Computed values

With DFT (PBEsol), we obtain for LaBiScAlO6 (space group P4/n) a volume of 11.8 Å³ per atom.

Calculations on ReHfSi (space group #189) with DFT (PBEsol) yield a volume of 15.5 Å³ per atom.

With PET-OMat-S (machine-learned potential), we obtain for ordered Zr0.5Ti0.5N (space group #123) (uniaxial [001] strain of -0.5%) an energy relative to the unstrained cell of 0.374 meV/atom and a uniaxial stress, positive in tension of -2.229 GPa.

Calculations on LiC (space group #71) (uniaxial [001] strain of +3%) with DFT (PBE) yield a volume of 12.1 Å³ per atom. When unstrained LiC (Immm) is measured, the volume is 11.99 Å³/atom (diffraction).

With DFT (PBE), we obtain for fct PtFe ((001)-plane biaxial strain: -1.6%) a volume of 13.7 Å³ per atom. Experiment gives unstrained PtFe (P4/mmm) a volume of 13.70 Å³/atom (diffraction).

With HSE06 hybrid DFT, we obtain for an ultrathin sheet of GeBiSbTe4 a calculated smallest direct gap of 1.307 eV.

Calculations on 14H-SiC (space group P3m1) (+1.5% biaxial strain in the (10-10) plane) with GFN1-xTB (tight binding) yield a volume of 11.5 Å³ per atom. In experiments on unstrained SiC (P3m1), the volume is 10.35 Å³/atom (diffraction).

With DFT (PBEsol), we obtain for SnTiSr2O6 (space group #225) (+3% uniaxial deformation along [110], cell otherwise fixed) a hole mass (harmonic mean over directions) of 1.134 m_e, an energy relative to the unstrained cell of 9.628 meV/atom and a uniaxial stress, positive in tension of 8.316 GPa.

With DFT (PBEsol), we obtain for Al4NiPt2Ir (space group #25) a volume of 13.5 Å³ per atom.

With Stillinger-Weber (force field), we obtain for CdZn4S4Se (space group R3m) a volume of 21.4 Å³ per atom.

With r2SCAN meta-GGA, we obtain for zinc-blende HgS a volume of 26.3 Å³ per atom. As measured, it has a volume of 25.05 Å³/atom (diffraction).

Calculations on ordered Mg0.5Cd0.5Al2O4 (space group #216) ((001)-plane biaxial strain: -1.5%) with DFT (PBE) yield a density of 4.329 g/cm³, a mean distance to the nearest neighbour of 1.945 Å, a shortest distance from Cd to its first shell of neighbours of 2.087 Å, a longest distance from Cd to its first shell of neighbours of 2.087 Å and a strain normal to the (001) plane of 1.844 %.